First-principles data

| crystal | symmetry | case | expt. | functional | remark | result |
|---|---|---|---|---|---|---|
| AlCaPdSi2 | I-4m2 | - | - | first-order quasi-harmonic phonons in HSE06 (with r2SCAN's k-mesh correction) | - | volume at 300 K with vibrations by HSE06 17.83 Å³ per atom; share of the positive part of the expansion at 300 K that modes with a negative Grüneisen parameter cancel, by HSE06 0.00 % |
| B4Mo3TiV2(0 0 1) | Amm2 | - | - | r²SCAN | - | surface energy 3.86 J/m2 |
| ILa5SbTe3 | I4mm | - | - | r2SCAN+rVV10 | - | calculated band gap 0.00 eV |
| Al8Fe3 | C2/c | - | - | r²SCAN | - | width of the hyperbolic range of photon energy 0.00 eV; chroma C* 2; lightness L* 75; redness a* 2; yellowness b* 0.0; least plasma energy over polarisations 1.25 eV |
| Ba3Lu4O9 | R3 | - | - | r²SCAN | - | electronic permittivity 4.00; lowest optical vibration at Γ 32 cm⁻¹; highest vibration at Γ, with the longitudinal shift 673 cm⁻¹ |
| AgTe4Y5 | I4/m | - | - | Boltzmann equation in r2SCAN | - | share of the lattice thermal conductivity that is tunnelling between modes at 300 K by the Boltzmann equation in r2SCAN 3.40 %; mean width of the phonons, as a share of their frequency, at 300 K by the Boltzmann equation in r2SCAN 0.88 % |
| AlGaP2 | P-4m2 | - | - | Boltzmann equation in r2SCAN+rVV10 | - | share of the lattice thermal conductivity that is tunnelling between modes at 300 K by the Boltzmann equation in r2SCAN 0.09 %; ratio of the best direction's lattice thermal conductivity to the worst's at 300 K by the Boltzmann equation in r2SCAN 1.30; lattice thermal conductivity in its worst direction at 300 K by the Boltzmann equation in r2SCAN 44.71 W/(m K); mean width of the phonons, as a share of their frequency, at 300 K by the Boltzmann equation in r2SCAN 0.46 %; mean lattice thermal conductivity in r2SCAN with dispersion forces at 300 K 53.7 W/(m K) |
| HfO6SrTe | P312 | - | - | HSE06 | - | calculated least direct gap 4.75 eV; calculated band gap with spin-orbit coupling 4.61 eV |
| Cd4TeSe3 | I-42m | (103) surface | - | r2SCAN+rVV10 | - | surface energy 0.59 J/m2 |
| Ag2CdSnTe4 | I-4 | - | - | r²SCAN | - | shear modulus 13 GPa; Young's modulus 36 GPa |
| La3OTl | Pm-3m | - | - | r²SCAN | - | width of the hyperbolic range of photon energy 0.00 eV; chroma C* 1; lightness L* 80.2; redness a* 1; yellowness b* 0.0; least plasma energy over polarisations 3.83 eV |
| Al2FeSc6 | Fm-3m | - | - | r2SCAN, quasi-harmonic to first order | - | mean linear thermal expansion at 300 K by r2SCAN 12.7 10⁻⁶/K; mean linear thermal expansion from 300 to 1000 K by r2SCAN 13.7 10⁻⁶/K; mean Grüneisen parameter at 300 K by r2SCAN 1.28; thermal pressure coefficient at 300 K by r2SCAN 2.39 MPa/K |
| P2Sr3 | I-42d | - | - | derived from AMSET without the carriers' screening of phonons (r2SCAN's bands fitted to HSE06's, with spin-orbit coupling), and from the phonons' Boltzmann equation (r2SCAN) | - | peak figure of merit with electrons at 600 K for the lattice scaled from 300 K 0.1 |
| CaLaMgO6Ta | Pc | - | - | r²SCAN | - | lattice thermal conductivity along a at 300 K by the Boltzmann equation in r2SCAN 3.55 W/(m K); lattice thermal conductivity along b at 300 K by the Boltzmann equation in r2SCAN 3.00 W/(m K); lattice thermal conductivity along c at 300 K by the Boltzmann equation in r2SCAN 3.42 W/(m K); free path beyond which half of the heat is carried at 300 K by the Boltzmann equation in r2SCAN 47.1 nm; mean lattice thermal conductivity with one isotope of each element at 300 K by the Boltzmann equation in r2SCAN 3.37 W/(m K); share of the heat-carrying phonons' scattering that is by four-phonon collisions at 300 K by the Boltzmann equation in r2SCAN 5.9 % |
| HgMgTe2 | I-42d | - | - | HSE06 | - | calculated least direct gap 1.63 eV |
| CoFe14Ga | Cmmm | - | - | r²SCAN | - | bulk modulus 176 GPa |
| AsGdOZn | P4/nmm | - | - | r²SCAN | - | largest atomic moment 6.85 μB; magnetisation 0.00 T; lead of parallel spins over the best other order -5 meV per magnetic atom |
| BaCaO6Ti2 | P4/mmm | - | - | r2SCANh | - | calculated band gap 3.09 eV |
| As4MgSi2Zn | I-4 | temperature: 600, bands: hse06, carriers: holes, doping: 19 | - | strained cells' stresses (r2SCAN) | - | longitudinal modulus, as AMSET was given it 122 GPa |
| Al2S5Zn2 | C2 | - | - | r²SCAN | - | density 3.07 g/cm³; energy above competing phases 25 meV/atom; cohesive energy 3.90 eV/atom |
| Nb2O14S3(0 1 1) | Pna2_1 | - | - | r2SCAN+rVV10 | - | surface energy 0.68 J/m2 |
| GaRh2Ta(3 3 1) | Fm-3m | - | - | GGA-PBEsol | - | surface energy 1.78 J/m2 |
| AlCa3N3 | P2_1/c | - | - | HSE06 | - | lattice thermal conductivity along a at 300 K by the Boltzmann equation in HSE06 3.27 W/(m K); lattice thermal conductivity along b at 300 K by the Boltzmann equation in HSE06 3.08 W/(m K); lattice thermal conductivity along c at 300 K by the Boltzmann equation in HSE06 3.34 W/(m K); free path beyond which half of the heat is carried at 300 K by the Boltzmann equation in HSE06 18.5 nm; mean lattice thermal conductivity with one isotope of each element at 300 K by the Boltzmann equation in HSE06 3.23 W/(m K); share of the heat-carrying phonons' scattering that is by four-phonon collisions at 300 K by the Boltzmann equation in HSE06 10.1 % |
| orthorhombic Ca3Mn2O7 | Cmc2_1 | - | - | r2SCAN+U | without scattering by spins | lattice thermal conductivity along a at 300 K by the Boltzmann equation in r2SCAN+U 4.24 W/(m K); lattice thermal conductivity along b at 300 K by the Boltzmann equation in r2SCAN+U 4.85 W/(m K); lattice thermal conductivity along c at 300 K by the Boltzmann equation in r2SCAN+U 5.04 W/(m K); lattice thermal conductivity in its best direction at 300 K by the Boltzmann equation in r2SCAN+U 5.04 W/(m K); mean lattice thermal conductivity with one isotope of each element at 300 K by the Boltzmann equation in r2SCAN+U 4.72 W/(m K) |
| Ga2GeN4Zn | Pmn2_1 | - | - | DD-r2SCANH with spin-orbit coupling | - | excess of the least direct gap over the band gap by DD-r2SCANH 0.00 eV |
| Nd2O7Ti2 | Fd-3m | - | - | r²SCAN | - | formation energy -3.55 eV/atom |
| FeNdO3 perovskite | - | - | volume 11.82 Å³/atom (293 K, diffraction) | r2SCAN+U | - | volume 11.9 Å³/atom |
| Ba2Ir3O8(1 1 1) | C2/m | - | - | r²SCAN | - | surface energy 0.87 J/m2 |
| AlPSZn | R3m | - | - | the Wannier-Mott model (on r2SCAN's masses and permittivity) | by the Wannier-Mott model | calculated binding energy of the exciton that the optical gap counts 0.05 eV |
| Ru4U2Y3(0 0 1) | C2/m | - | - | r²SCAN | - | work function 3.40 eV |
| AuNaTe | P6_3/mmc | - | - | r²SCAN | - | width of the hyperbolic range of photon energy 0.00 eV; chroma C* 5.1; lightness L* 60; redness a* 1; yellowness b* -5; share of sunlight that a flat surface absorbs 70 % |
| C7Sc5W2 | Cmmm | - | - | anisotropic Eliashberg theory in PBEsol | - | superconducting temperature by anisotropic Eliashberg theory 0.0 K |